When Mo3S5Te (P31m) is calculated with HSE, the computed band gap is 1.14 eV.
When Zr2TaNbO8F2 (P2) is calculated with DD-RSH-CAM, the computed band gap is 6.20 eV.
When GaAl2P2Sb (I-4m2) (at 2 GPa) is calculated with HSE, the computed band gap is 1.57 eV.
When Sr2WAlO6 (Fm-3m) is calculated with GGA-PBEsol, the computed band gap is 0.00 eV.
We ran HSE on chalcostibite CuSbS2 (Pnma) (-1.5% biaxial strain in the (001) plane, other dimensions held) and found that its computed band gap is 1.66 eV. In the lab, CuSbS2 (Pnma) shows an optical gap of 1.4 eV (taken as an indirect edge, at an unstated temperature, by diffuse reflectance, on a powder).
When Sr2ZnTe2F2 (P-4m2) (+3.6% biaxial strain in the (100) plane, other dimensions held) is calculated with HSE, the computed band gap is 2.15 eV.
We ran HSE on PbCdSn2Sb4 (I-4) (+0.8% (001) biaxial strain) and found that its computed band gap is 0.00 eV.
We ran optB88-vdW on ZrSeTe (P-3m1) and found that its computed band gap is 0.00 eV.
We ran HSE on BaPt2Zn2 (I4/mmm) (at 3 GPa) and found that its computed band gap is 0.00 eV.
We ran evGW0@r2SCAN on Ba2ScO3Cl (P4/nmm) and found that its computed band gap is 5.00 eV.
We ran mBJ on HfZrGe2O8 (I-4) and found that its computed band gap is 5.48 eV.
When SrSiNb2O8 (C2/m) is calculated with HSE12s, the computed band gap is 6.15 eV.
We ran mTASK on AlBN2 (Pmn2_1) and found that its computed band gap is 5.93 eV.
We ran r²SCAN on Ag2ZnSe4 (I4_1/a) (at the lattice parameters of Ag2CdSe4) and found that its computed band gap is 0.00 eV.
We ran r²SCAN on La2AlSi2 (Immm) (on the lattice of Y2AlSi2) and found that its computed band gap is 0.00 eV.
We ran HSE on β-CoAl ([001], [110] shear strain component = +1.5%) and found that its computed band gap is 0.00 eV. In the lab, unstrained CoAl (Pm-3m) shows a band gap of 0 eV (metallic, no gap).
When CuIn3P2Te2 (P-4m2) is calculated with HSE, the computed band gap is 0.83 eV.
We ran DD-PBE0 on La2HfZrO7 (Cm) (at 10 GPa) and found that its computed band gap is 4.95 eV.
When Zn5S2SeTe2 (R3m) (+0.5% uniaxial deformation along [1-100]) is calculated with GW (G0W0@PBEsol), the computed band gap is 1.18 eV.
We ran HSEsol+SOC on Sc3Zn2Ga (P-3m1) and found that its computed band gap is 0.00 eV.
When MgAl2O4 spinel (Fd-3m) (-4.5% uniaxial deformation along [111]) is calculated with PBEsol+D3(BJ), the computed band gap is 5.21 eV.
When GaAl7N4As4 (R3m) is calculated with r2SCAN+D3(BJ)-ATM, the computed band gap is 0.00 eV.
We ran DSH on Na2AgBi (Cmcm) and found that its computed band gap is 0.70 eV.
When HfSSe (P3m1) (-1.6% (0001) biaxial strain) is calculated with HSE06+D3(BJ), the computed band gap is 0.53 eV.